Calculated properties

Formula; Space group; Theory; Cell volume per atom [A^3/atom]; expt.
ordered Zr0.5Ti0.5B2; #71; PET-OMat-S (machine-learned potential); 9.5; -
I-AuBr; -; PBEsol; 27.9; volume = 27.85 Å³/atom (diffraction)
ordered Mg0.5Zn0.5O; #115; PET-MAD-S 1.6 (machine-learned potential); 11.8; -
Cd4SeSTe2; #6; PET-MAD-S 1.6 (machine-learned potential); 31.0; -
InGa2Al3As5P; #8; GFN1-xTB (tight binding); 22.8; -
Ti2SnGeO8; #71; PBEsol; 10.6; -
rock salt YS; #225; r2SCAN; 21.1; volume = 20.65 Å³/atom (diffraction)
GaSb; #119; PET-MAD-S 1.6 (machine-learned potential); 23.4; -
ordered In0.5Ga0.5S; #31; PBEsol; 21.3; -
ordered Sn0.25Si0.25Ge0.5; #115; PBE; 25.6; -
SnGe2N4; #11; PBEsol; 13.7; -
C14 HfAl2; P63/mmc; PBE; 17.3; -